Compound; Space group; Case; experiment; Functional; Remark; Result
lutetium orthotantalate; I4₁/a; -; LuTaO4 (P2/c): volume = 11.92 Å³/atom (diffraction); BLYP; -; volume 12.7 A^3/atom
VRuIrPt intermetallic; Pmmm; -; -; DFT-PBEsol; -; "ρ 16.36 g/cm^3; mean nearest-neighbour distance 2.669 Å; unit cell dimension a 3.752 Å; b 3.797 Å; lattice constant c 3.842 Å; mean bond length between the Ru site and its 12 nearest neighbours 2.685 Å"
AlB₄N₅; I4̄; biaxially strained by +1.5% in the (001) plane; -; rev-vdW-DF2; -; calculated energy band gap 3.92 eV
HfTi3N4; I4/mmm; -; -; DFT (r2SCAN); -; volume 10.1 A^3/atom
Ba2CaWO6; C2/m; -1% uniaxial strain along [001]; unstrained Ba2CaWO6 (I4/m): band gap = 3.6 eV (powder, diffuse reflectance); TPSS; -; calculated energy band gap 2.94 eV
GaAlN₂ (gallium aluminum nitride); Pmc2₁; -; -; hybrid DFT (HSE06); -; calculated direct band gap 4.421 eV
HfPtSi (hafnium platinum silicide); F4̄3m; at a pressure of 10 GPa; -; hybrid DFT (HSE06); -; calculated direct band gap 2.791 eV
cubic Sr2Si; Fm-3m; -1.6% biaxial strain in the (001) plane; -; vdW-DF-cx; -; calculated direct band gap 0.643 eV
Sc₃YC₂Te₂; P3m1; -; -; DFT-PBEsol; -; "lowest zone-center optical phonon frequency (negative if imaginary) 77.39 1/cm; e-ph resistivity at 300 K (I ∥ ab) 32.92 uOhm cm; electron-phonon coupling parameter 0.327; mean free path le of conduction electrons at 300 K 5.457 nm"
CuIn₄ intermetallic; Pm3̄m; -; -; LAK; doubtful: it includes the strain energy of another functional's geometry; formation energy per atom 0.14 eV atom⁻¹
FrFeF6; R-3; -; -; HISS; -; bulk modulus K 6 GPa
Al₂PBi; I4̄2d; uniaxial [001] strain of +1.5%; -; DFT (r2SCAN); -; "unit cell dimension a 5.883 Å; lattice constant c 11.85 Å; ρ 4.760 g/cm^3; mean nearest-neighbour distance 2.484 Å; shortest Bi nearest-neighbour distance 2.723 Å; largest Bi–ligand distance in the first coordination shell 2.723 Å"